Simulation summary

When Y5AsSe4 (Immm) is calculated with MACE-MPA-0 (machine-learned potential), the bulk modulus is 76 GPa.
When VSi₂C₃ (Cmc2₁) (44% unlike-species pairs, Cmc21 ordering) is calculated with optB86b-vdW (remark: doubtful: it includes the strain energy of another functional's geometry), the formation energy is -0.01 eV/atom.
When Mn₆Fe₃Co₂Ni (Cm) is calculated with PET-OMAD-S (machine-learned potential), the volume is 10.1 Å³/atom.
When ordered Hf₀.₂₅Zr₀.₇₅S₀.₇₅Se₁.₂₅ (Cm) (shear strain of +4.5% between the [010] and [100] directions) is calculated with rev-vdW-DF2, the theoretical band gap is 0.26 eV.
We ran MS0 on CaAu₂SiSe₄ (I222) and found that its volume is 27.5 Å³/atom.
When Sn₂VSe₅S (Cm) is calculated with PBEsol+SOC, the net magnetic moment is 0.11 μB/atom.
We ran PET-MAD-S 1.6+D3(BJ) (machine-learned potential) on Ga3AlP2SbAs (P1) and found that its volume is 22.6 Å³/atom.
When L12 Pt3Ag (Pm-3m) (+1% uniaxial strain along [110], other dimensions held) is calculated with SCAN (remark: doubtful), the density of states within about 0.2 eV of the Fermi level is 0.871 states/eV per atom.
When Sr₄GeS₅ (I4/m) is calculated with PET-MAD-S 1.6 (machine-learned potential), the elastic constant C44 is 26.07 GPa, the Poisson's ratio (Hill average) is 0.229, the longitudinal speed of sound in a polycrystal is 5.202 km/s, the transverse speed of sound in a polycrystal is 3.085 km/s and the elastic Debye temperature is 342.0 K.
When Ba₂GeO₄ (P2₁/c) (with the lattice vectors of Sr₂GeO₄) is calculated with HSE06 hybrid DFT, the theoretical band gap is 6.53 eV.
We ran SevenNet-l3i5 (machine-learned potential) on palmierite-type Ba₃Nb₂O₈ (R3̄m) and found that its volume is 18.2 Å³/atom. When it is measured, the volume is 17.29 Å³/atom (diffraction).
We ran r2SCAN+SOC on Ta₃O₈ (Pmma) (uniaxial [010] strain of -1.5%) and found that its density of states within about 0.4 eV of the Fermi level is 0.404 states/eV per atom.
We ran r2SCAN meta-GGA on Zr2Ti2CN3 (R3m) (-1.2% uniaxial strain along [0001]) and found that its volume is 11.0 Å³/atom.
When Zr₂FeSi₂ (C2/m) (uniaxial [001] strain of -1%) is calculated with DFT (PBEsol), the volume is 15.6 Å³/atom.
When FeCo₈ (I4/mmm) is calculated with r2SCAN meta-GGA, the formation energy is -0.03 eV/atom.
We ran r2SCAN meta-GGA on Zr₅Al₂C₃ (R3̄m) and found that its lattice constant a is 3.329 Å, its lattice constant c is 51.78 Å, its density is 5.474 g/cm³ and its mean distance to the nearest neighbour is 2.442 Å.
When Cs₂UBr₆ (Fm3̄m) is calculated with r2SCAN meta-GGA, the volume is 39.1 Å³/atom.
When SnPb₄S₂Te₃ (I4mm) ((001) biaxial strain, ε = +0.8%) is calculated with HSE06 hybrid DFT, the strain normal to the (001) plane is -0.154 %.
We ran HSE06 hybrid DFT on MnFe₄Al₃ (P4/mmm) (uniaxial [001] strain of -2%) and found that its density of states within about 0.2 eV of the Fermi level is 0.280 states/eV per atom, its spin polarisation near the Fermi level is -27.64 %, its largest spin moment on one atom is 4.057 μB, its energy relative to the unstrained cell is 17.12 meV/atom and its uniaxial stress, positive in tension is 7.687 GPa.
We ran PET-OMat-S (machine-learned potential) on ZrNbTi₂V₂Ru₂ (P4̄m2) and found that its shear modulus (Hill average) is 53.67 GPa, its Young's modulus (Hill average) is 143.5 GPa, its elastic constant C11 is 215.8 GPa, its elastic constant C12 is 122.4 GPa, its elastic constant C13 is 102.1 GPa and its elastic constant C33 is 230.9 GPa.
When TiNb₃CN₃ (P3m1) ((0001) biaxial strain, ε = +1.6%) is calculated with PET-OMAD-S (machine-learned potential), the energy relative to the unstrained cell is 4.431 meV/atom and the mean in-plane stress, positive in tension is 4.508 GPa.
When K2InGaTe4 (I-4) (I-4 order with 33% unlike pairs) is calculated with HSE06 hybrid DFT, the volume is 39.5 Å³/atom.
When MgPo (F4̄3m) is calculated with PET-MAD-S 1.6 (machine-learned potential) (remark: without LO-TO splitting), the highest zone-center phonon frequency is 225 cm-1.
When Fe₇Sn₇F₃₄ (C2/m) is calculated with LDA+U (remark: not the ground state), the net magnetic moment is 0.71 μB/atom.